HSE06 gives orthorhombic AlScCu₂Sr₂N₂ [Imma, #74] a calculated band gap of 0.00 eV. r²SCAN predicts that an Oᵢ× center in tetragonal V₄CrCo intermetallic [P4/mmm, #123] (24-atom cell, from the pure elements) has a defect formation energy of -2.60 eV. WC predicts that the (100) surface of BaPd2InGe [P4/nmm] (9.0 Å film) (remark: doubtful) has a density of states within about 0.2 eV of the Fermi level of 0.741 states/eV per atom. HISS predicts that a (001)-oriented surface of orthorhombic LaCoO₃ (lanthanum cobaltite) [Pnma, #62] (5.4 Å film) has a calculated smallest direct gap of 3.616 eV. Experiment gives bulk LaCoO3 (rhombohedral distorted perovskite, R-3c) a band gap of 0.6 eV. PBEsol gives the (100) surface of Au2SnBi [Pmmn] (4.4 Å film) a density of states within about 0.2 eV of the Fermi level of 0.466 states/eV per atom. MACE-MPA-0 (machine-learned potential) predicts that a Zr_Ti center in cubic TiRhCo₄ intermetallic [F4̄3m, #216] (1 in 4) has a substitution energy of -0.23 eV. r2SCAN+D3(BJ)-ATM predicts that a (001)-oriented surface of monoclinic Cu₂ZrS₃ (copper zirconium sulfide) [C2/m, #12] (12.8 Å film) has an electron affinity of 4.15 eV. HSE06 predicts that tetragonal LaPdAuSn₂ intermetallic [P4/nmm, #129] (remark: doubtful: it includes the strain energy of another functional's geometry) has an energy of formation of -0.87 eV/atom. HSE06 predicts that a (010)-oriented surface of monoclinic Cs₂TeO₂F₄ [C2/m, #12] (12.5 Å film) has a surface energy of 0.19 J/m2. r²SCAN gives a (101)-oriented surface of tetragonal La₄Ba₂As₃N₂ [I4/mmm, #139] (4.8 Å film) a surface energy of 0.59 J/m2. SevenNet-0 (machine-learned potential) predicts that an Au_Sc× center (14-fold site) in tetragonal MgSc₃Au₂ intermetallic [P4/mmm, #123] (54-atom cell, from the pure elements) has a defect formation energy of 0.14 eV. LDA predicts that monoclinic SrBi₂O₄ (strontium bismuth oxide) [C2/m, #12] (remark: doubtful: it includes the strain energy of another functional's geometry) has an energy of formation of -1.96 eV/atom. r2SCAN+SOC predicts that a (010)-oriented surface of orthorhombic Au₃Sb₂ (gold antimonide) [Pbam, #55] (16.8 Å film) (remark: doubtful) has a density of states within about 0.2 eV of the Fermi level of 0.385 states/eV per atom. PET-OMat-S (machine-learned potential) predicts that tetragonal WRu₃Si₂ (tungsten ruthenium silicide) [P4/mmm, #123] has a volume of 13.4 Å³/atom. HSE06 gives orthorhombic Rb₂Pd₃S₄ (rubidium palladium sulfide) [Fddd, #70] a calculated smallest direct gap of 2.417 eV. PET-MAD-S 1.6 (machine-learned potential) gives a Zr_Ti center in rhombohedral Hf₃TiAl₈ intermetallic [R3m, #160] (1 in 4) a substitution energy of -0.71 eV. mBEEF predicts that an As_Te center in tetragonal K₂RbTeH [P4/mmm, #123] (1 in 8) has a calculated widest gap near the Fermi level of 1.977 eV and a calculated gap between filled and empty levels of 0.746 eV. r2SCAN+SOC gives a Va_Au× center (site 2 of 6) in orthorhombic Au₁₂AgIn₃ intermetallic [Amm2, #38] (32-atom cell, from the pure elements) (remark: doubtful: it includes the strain energy of another functional's geometry) a defect formation energy of 0.38 eV. PBEsol predicts that PdAuAgIn [I-4m2] has a density of states within about 0.4 eV of the Fermi level of 0.358 states/eV per atom, a shear modulus (Hill average) of 30.55 GPa, a Young's modulus (Hill average) of 85.54 GPa, an elastic constant C11 of 167.1 GPa, an elastic constant C12 of 120.3 GPa and an elastic constant C13 of 136.1 GPa. optB88-vdW predicts that monoclinic TiSb₃P [Pm, #6] (remark: doubtful: it includes the strain energy of another functional's geometry) has an energy of mixing from TiP4 and TiSb4 in the Cmmm structure of 40.77 meV/atom. r²SCAN gives a S_N center in trigonal WCrCN [P3m1, #156] (1 in 9) a substitution energy of 1.93 eV. r²SCAN gives orthorhombic AgPb₄ intermetallic [Ccce, #68] a density of 10.64 g/cm³, a mean distance to the nearest neighbour of 2.977 Å, a lattice constant a of 6.876 Å, a lattice constant b of 12.04 Å, a lattice constant c of 7.062 Å and a mean distance from Ag to its 8 nearest neighbours of 3.009 Å. HSE06 gives a (100)-oriented surface of tetragonal Ta₄Co₅ intermetallic [I4/mmm, #139] (4.0 Å film) a net moment of 0.87 μB/atom. HSE06 gives a neutral Ni-on-Cu antisite in Ni4CuAl3 [P4/mmm] (32-atom cell, from the pure elements) (remark: doubtful: it includes the strain energy of another functional's geometry) a defect formation energy of 0.34 eV.